At the r2SCAN level, perovskite cesium calcium hydride shows a volume per atom of 20 Å3/atom.
At the SevenNet-l3i5 (machine-learned potential) level, ZrAg4 [C2/m] shows a volume per atom of 19 Å3/atom.
At the PBEsol level, bcc sodium shows a volume per atom of 36 Å3/atom. Experimentally, it has a volume of 37.71 Å³/atom (5 K, diffraction).
According to PET-MAD-S 1.6 (machine-learned potential), BaZn2Al5 [Immm] has a volume per atom of 20 Å3/atom.
At the PET-MAD-S 1.6 (machine-learned potential) level, Cu3AgIn4Te8 [R3m] shows a volume per atom of 31 Å3/atom.
At the PBEsol level, HfVMnSi2 [C2/m, no. 12] shows a volume per atom of 14 Å3/atom.
At the mBEEF level, La2Al4Sn3Si [Amm2] shows a volume per atom of 23 Å3/atom.
According to mBEEF, Mg2SSe [Pmn21, no. 31] has a volume per atom of 24 Å3/atom.
According to r2SCAN, Ti3TaNb [C2/m, no. 12] has a volume per atom of 18 Å3/atom.
At the PET-MAD-S 1.6 (machine-learned potential) level, roterbärite (CuPdBiSe3) shows a volume per atom of 23 Å3/atom. Experiment gives it a volume of 22.66 Å³/atom (diffraction).
At the PET-OMAD-S (machine-learned potential) level, MnP-type palladium monogermanide shows a volume per atom of 16 Å3/atom. Experiment gives it a volume of 15.75 Å³/atom (diffraction).
At the LDA level, Hg4SeSTe2 [C2, no. 5] shows a volume per atom of 30 Å3/atom.